At the GFN1-xTB (tight binding) level, C2 Ge2 Si3 Ta1 [#156] shows a volume per atom of 14.6 Å³/atom.

According to DFT-LDA, SrZn2N2 [P-3m1] has a calculated minimum direct band gap of 0.429 eV. As measured, it has a band gap of 1.6 eV (powder).